Calculated properties

Crystal, Space group, System, Theory, Remark, Result, expt.
AlZnScC₂, "P-4m2, no. 115", -, MACE-MPA-0 (machine-learned potential), -, lowest optical phonon at the zone centre (negative if imaginary) 71.26 cm⁻¹, -
Cu₂AgCo, "C2/m, no. 12", "under biaxial strain of +3% in the (001) plane, other dimensions fixed", PBEsol, -, net magnetic moment 0.4 μB per atom, -
SnHg3Se3Te, P4mm, -, LDA, -, volume 24 Å³ per atom, -
Cu₃GeO₄, "Cm, no. 8", -, rev-vdW-DF2, -, density 6.062 g/cm³; mean distance to the nearest neighbour 1.936 Å; lattice constant a 5.399 Å; lattice constant b 3.911 Å; lattice constant c 8.902 Å; β of the conventional cell 107.5 °, -
B₂NAs, "P-6m2, no. 187", -, LDA, -, volume 13 Å³ per atom, -
Ir3Ge7-type Mo₃Sb₇, -, P = 1 GPa, PBE, -, lattice constant a 9.636 Å; density 8.464 g/cm³; mean distance to the nearest neighbour 2.819 Å; shortest distance from Mo to its first shell of neighbours 2.806 Å; longest distance from Mo to its first shell of neighbours 3.037 Å; change in volume -0.909 %, "Mo3Sb7 (cubic Ir3Ge7-type, Im-3m) at ambient pressure: a = 9.569 Å (300 K, powder X-ray diffraction)"
GaScN₂, "P4/mmm, no. 123", -0.8% axial strain in the [110] direction, PBE, -, volume 11 Å³ per atom, -
Nb5N6, P63/mcm, +2% biaxial strain in the (11-20) plane, r2SCAN, -, calculated band gap 0.0 eV, -
CoMo₂, "Fm-3m, no. 225", -, SevenNet-l3i5 (machine-learned potential), not the ground state, formation energy 0.6 eV per atom, -
GeVP₃, "Pnma, no. 62", -, PBE, -, net magnetic moment 0.4 μB per atom, -
Hf4CN3, R-3m, -, PBEsol, -, formation energy -1.8 eV per atom, -
TiSrO₃, "P4mm, no. 99", -, HSE06, -, calculated smallest direct gap 3.803 eV, "TiSrO3 (cubic perovskite): smallest direct gap 3.75 eV (298 K, Gamma-Gamma)"
TaMoB4, Pmmm, -, PBE, doubtful: it includes the strain energy of another functional's geometry, formation energy -0.5 eV per atom, -
IrRu₂TiO₈, "P2/m, no. 10", "+1.6% [100] uniaxial strain, lateral dimensions fixed", PBE, -, mean distance to the nearest neighbour 1.990 Å; shortest distance from Ru to its first shell of neighbours 1.976 Å; longest distance from Ru to its first shell of neighbours 2.004 Å, -
sigma-Ni₂P₂O₇, -, "under biaxial strain of +2% in the (001) plane, other dimensions fixed", PBE+U, not the ground state, calculated band gap 3.4 eV, -
In5Bi3, I4/mcm, -0.75% uniaxial strain along [110], SevenNet-0 (machine-learned potential), -, volume 30 Å³ per atom, -
Ge3Si, P-4m2, +2% uniaxial strain along [001], GFN1-xTB (tight binding), -, lowest optical phonon at the zone centre (negative if imaginary) 72.38 cm⁻¹, -
Al₂CuAg, "P-6m2, no. 187", -, EAM (force field), doubtful: it relaxed to a cell whose proportions differ from the given one's by over 8%, shear modulus (Hill average) 29.17 GPa; Young's modulus (Hill average) 79.97 GPa; elastic constant C11 168.1 GPa; elastic constant C12 99.47 GPa; elastic constant C13 71.18 GPa; elastic constant C33 128.2 GPa, -
HgCd3S3Se, P3m1, -, Stillinger-Weber (force field), -, volume 26 Å³ per atom, -
In₃As₂Sb, "P1, no. 1", "biaxial ε_∥ = +1.5%, (010) plane", PET-OMat-S+D3(BJ) (machine-learned potential), -, "energy relative to the unstrained cell 3.763 meV/atom; mean in-plane stress, positive in tension 1.299 GPa", -
rhombohedral perovskite CsGeI₃, -, -, r2SCAN, -, formation energy -1.1 eV per atom, -
Sn₃C₂Ge, "P6₃mc, no. 186", "biaxial ε_∥ = +3%, (11-20) plane", PBEsol, -, "density of states within about 0.4 eV of the Fermi level 0.249 states/eV per atom; mean in-plane stress, positive in tension 4.564 GPa", -
LaPbBaPO₆, "F-43m, no. 216", "biaxial ε_∥ = +3%, (001) plane", PBEsol, -, "energy relative to the unstrained cell 20.18 meV/atom; mean in-plane stress, positive in tension 7.805 GPa", -
AlGaIn₂O₆, "Cm, no. 8", -, PBE, doubtful, hole mass (harmonic mean over directions) 0.813 m_e, -
NiCo₆Fe₂Si₃, "I4/mmm, no. 139", +2% axial strain in the [100] direction, PBEsol, -, calculated band gap 0.0 eV, -
SnSiC2, P3m1, -, HSE06@PBE, -, calculated smallest direct gap 2.940 eV, -
zincblende CdTe, -, P = 1 GPa, HSE06@PBE, -, calculated band gap 1.5 eV, "CdTe (zincblende, F-43m) at ambient pressure: band gap 1.43 eV (298 K)"
Ca4Mg7Zn, Amm2, -1% biaxial strain in the (001) plane, PBEsol, -, volume 26 Å³ per atom, -
MgSeO₄, "Cmcm, no. 63", -, PBEsol, -, mean electron effective mass 0.49 electron masses, -
MgCdZn2O4, C2, C2 order, MACE-MPA-0 (machine-learned potential), -, transverse speed of sound in a polycrystal 2.342 km/s; elastic Debye temperature 326.1 K, -
Al₂CS, "R3m, no. 160", "biaxial ε_∥ = -3%, (0001) plane", HSE06@PBE, -, calculated smallest direct gap 2.650 eV, -
vacancy-ordered double perovskite TiK₂Cl₆, "Fm-3m, no. 225", -1.6% axial strain in the [110] direction, PBEsol, doubtful, mean electron effective mass 2.03 electron masses, -